Simulation summary

PBEsol predicts that Ag4AsBr in R-3m has a volume per atom of 21.3 Å³ per atom.
r2SCAN gives Al4HfZrC5 in R3m (+2% biaxial strain in the (0001) plane) a volume per atom of 12.3 Å³ per atom.
r2SCAN gives ordered PtGe0.125Si0.875 in Pm a volume per atom of 15.3 Å³ per atom.
PET-OMat-S (machine-learned potential) predicts that ZnCdSi2O6 in Cm has a volume per atom of 9.9 Å³ per atom.
rigid-ion Morse (force field) gives ilmenite-type zinc metatitanate in R-3 a volume per atom of 10.4 Å³ per atom.
GFN1-xTB (tight binding) predicts that rock-salt titanium nitride in Fm-3m (-3% biaxial strain in the (001) plane) has a volume per atom of 8.9 Å³ per atom. Experimentally, unstrained TiN (Fm-3m) has a volume of 9.49 Å³/atom (diffraction).
revTPSS predicts that BaAl2HfO6 in P4/mmm has a volume per atom of 10.4 Å³ per atom.
PET-MAD-S 1.6 (machine-learned potential) predicts that NbAs2 in C2/m (started as C2) has a volume per atom of 18.4 Å³ per atom. Measurements on it find a volume of 18.01 Å³/atom (295 K, diffraction).
PET-OMat-S (machine-learned potential) predicts that PdNi6Al in P4/mmm has a volume per atom of 11.6 Å³ per atom.
PET-OMat-S (machine-learned potential) gives Ca2TiCrO6 in P4/mmm a volume per atom of 11.4 Å³ per atom.
MACE-MPA-0+D3(BJ) (machine-learned potential) gives zinc sulfide in P3m1 a volume per atom of 19.5 Å³ per atom. Measurements on ZnS (10-layer polytype, P63mc) find a volume of 19.76 Å³/atom (diffraction).
LDA predicts that manganese sulfide in R-3m has a volume per atom of 15.3 Å³ per atom. Experiment gives MnS (F-43m) a volume of 21.95 Å³/atom (diffraction).
PBE gives Co2IrNiAs2 in P-62m (-1% biaxial strain in the (0001) plane) a volume per atom of 13.2 Å³ per atom.
PBEsol predicts that clinopyroxene magnesium metagermanate in C2/c (+2.4% uniaxial strain along [001]) has a volume per atom of 11.0 Å³ per atom. In experiments on unstrained MgGeO3 (C2/c), the volume is 10.88 Å³/atom (293 K, diffraction).
PBEsol predicts that TaNb5CN5 in P3m1 has a volume per atom of 10.6 Å³ per atom.
GFN1-xTB (tight binding) predicts that B1 silver chloride has a volume per atom of 21.7 Å³ per atom. As measured, it has a volume of 21.33 Å³/atom (diffraction).